Calculated properties

mBJ run on clinoenstatite (magnesium metasilicate) [P2₁/c], ε_biax = +1.6% in the (010) plane, all other strains zero finished: mean electron mass = 0.49 m_e
HSEsol run on AgLi₂CuS₂ [P6̄m2] finished: calculated smallest direct gap = 1.303 eV
PBEsol run on VB [Fm-3m] finished: elastic constant C44 = 104.9 GPa, Poisson's ratio (Hill average) = 0.246, longitudinal speed of sound in a polycrystal = 9.180 km/s, transverse speed of sound in a polycrystal = 5.326 km/s, elastic Debye temperature = 828.6 K
HSEsol run on NiSnO₂Cl₂, two-dimensional structure, uniaxially strained by +1.5% along a shortest lattice vector finished: net moment = 0.3 μB/atom
LDA run on MgCuP [Pnma] finished: volume = 14 Å³/atom
SCAN run on ZnCo2Te4 [Fd-3m] finished: density of states within about 0.4 eV of the Fermi level = 0.290 states/eV per atom
PBEsol run on Na3Bi2 [C2/c], -1.2% uniaxial strain along [100] finished: energy relative to the unstrained cell = 0.441 meV/atom, uniaxial stress, positive in tension = -0.327 GPa
PET-OMAD-S (machine-learned potential) run on rhombohedral potassium metaniobate [R3m] finished: volume = 13 Å³/atom; vs lab value: KNbO3 (P4mm): volume 12.98 Å³/atom (diffraction)
PBE run on Al₃PAs₂ [P3m1] finished: hole mass (harmonic mean over directions) = 0.263 m_e, shear modulus (Hill average) = 42.20 GPa, Young's modulus (Hill average) = 105.9 GPa, elastic constant C11 = 135.9 GPa, elastic constant C12 = 44.13 GPa
PBEsol run on MgZn4O5 [I-4] finished: volume = 12 Å³/atom
PET-MAD-S 1.6+D3(BJ) (machine-learned potential) run on KGaF4 [I-4m2] finished: lowest optical phonon at the zone centre (negative if imaginary) = -42.96 cm⁻¹
PET-MAD-S 1.6 (machine-learned potential) run on willemite-II Si3N4 [I-43d] finished: energy relative to the P31c structure = 91.56 meV/atom
PBE run on Cd3Hg2S3Se2 [R3m] finished: lattice constant a = 4.285 Å, lattice constant c = 52.49 Å, density = 5.924 g/cm³, mean distance to the nearest neighbour = 2.599 Å, shortest distance from S to its first shell of neighbours = 2.565 Å, longest distance from S to its first shell of neighbours = 2.609 Å
bond-order (force field) run on CdZnTe2 [R3m], at 1 GPa (remark: without LO-TO splitting) finished: top optical phonon = 231 cm-1
PET-OMat-S (machine-learned potential) run on Cu₂GeTe₃ (copper germanium telluride) [Imm2], (100)-plane biaxial strain: -1% finished: volume = 27 Å³/atom
PBEsol run on CeFeCoGe₂ [I4̄m2], (001)-plane biaxial strain: +2% finished: volume = 16 Å³/atom
HSE06@PBE run on Ga₂AlSb₃ [I4̄m2], sheared by +1.5% between the [110] and [001] axes finished: calculated smallest direct gap = 0.669 eV
PBE run on Ga₃AlO₆ [R3], (0001)-plane biaxial strain: -1% finished: energy relative to the unstrained cell = 3.137 meV/atom, mean in-plane stress, positive in tension = -4.864 GPa
PET-OMAD-S (machine-learned potential) run on tetragonal zirconium oxide sulfide, -2% uniaxial strain parallel to [110] finished: energy relative to the unstrained cell = 4.388 meV/atom, uniaxial stress, positive in tension = -5.414 GPa
PBE+U run on Li₂Ti₇V₂O₁₉ [C2/m] finished: net moment = 0.1 μB/atom
r2SCAN+rVV10 run on 1T-titanium(IV) selenide, pressure: 2 GPa finished: density of states within about 0.2 eV of the Fermi level = 0.226 states/eV per atom, mean Fermi velocity = 3.674 10⁵ m/s
HSE06 run on WMoSSe3 [Cm], -2.4% biaxial strain in the (100) plane finished: calculated band gap = 1.4 eV
MACE-MPA-0 (machine-learned potential) run on MgCdZnS₃ [P3m1] finished: volume = 18 Å³/atom
RPBE run on Hg₂HfSe₄ [I4̄] finished: mean electron mass = 0.48 m_e
PBE run on Ge₃Si₅ [R3m] finished: volume = 22 Å³/atom
MS2 run on ReMoS₃Se [P3m1] finished: density of states within about 0.2 eV of the Fermi level = 0.463 states/eV per atom, spin polarisation near the Fermi level = 28.28 %, largest spin moment on one atom = 0.473 μB
PBEsol run on ZrHfO₄ [I4̄m2] finished: calculated band gap = 4.0 eV
PET-OMat-S (machine-learned potential) run on TaW₂MoN₄ [Amm2] finished: energy of formation = -0.5 eV/atom
PBE run on YCl3, sheet, +1.5% biaxial strain in its plane finished: calculated band gap = 5.2 eV
PBE run on AgCuO₂ [C2/m], ε_biax = -3% in the (001) plane, all other strains zero finished: calculated band gap = 0.0 eV
HSEsol run on PbSe, sheet finished: calculated band gap = 1.8 eV
CHGNet 0.3.0 (machine-learned potential) run on perovskite rubidium trifluoromanganate, (001)-plane biaxial strain: -2% finished: energy relative to the unstrained cell = 5.106 meV/atom, mean in-plane stress, positive in tension = -2.709 GPa